Simulation summary

* Ag3Cu3Al2 (space group R-3m), -3.6% biaxial strain in the (0001) plane: PBEsol length of lattice vector a 4.148 Å, c-axis lattice parameter 21.87 Å, crystal density 8.684 g/cm^3, average nearest-neighbor distance 2.519 Å, shortest Cu–neighbor distance in the first coordination shell 2.468 Å, maximum distance from Cu to its first-shell neighbors 3.201 Å
* ordered NiGe₀.₁₂₅Si₀.₈₇₅ (space group No. 8), (001) in-plane biaxial strain of +0.8%: r2SCAN length of lattice vector a 11.29 Å, b lattice parameter 6.718 Å, c-axis lattice parameter 5.134 Å, crystal density 6.299 g/cm^3, average nearest-neighbor distance 2.275 Å, shortest Ge–neighbor distance in the first coordination shell 2.322 Å
* tungsten diphosphide (space group No. 12): PBE length of lattice vector a 8.526 Å, b lattice parameter 3.190 Å, c-axis lattice parameter 7.508 Å, crystal density 9.162 g/cm^3, average nearest-neighbor distance 2.396 Å, β angle of the conventional unit cell 119.2 deg; vs measured: a = 8.49, b = 3.162, c = 7.456 Å (alpha, monoclinic OsGe2-type, single crystal, single-crystal X-ray diffraction, on the paper's own axes), density 9.3 g/cm³ (α)
* cadmium mercury sulfide (Cd₂HgS₃) (space group No. 119), (001) in-plane biaxial strain of -2%: r2SCAN length of lattice vector a 4.095 Å, c-axis lattice parameter 18.18 Å, crystal density 5.681 g/cm^3, average nearest-neighbor distance 2.543 Å, shortest Cd–neighbor distance in the first coordination shell 2.538 Å, maximum distance from Cd to its first-shell neighbors 2.542 Å